{"formula": "hexagonal Bi2Ge3O9", "sg": "P63/m, hexagonal", "xc": "r²SCAN+rVV10", "cohesive energy E_coh [eV atom⁻¹]": 4.76}
{"formula": "AlB2-type zirconium boride", "observed": "bulk modulus = 240.1 GPa (single crystal, 300 K, rectangular parallelepiped resonance)", "xc": "RPBE", "compression modulus [GPa]": 230}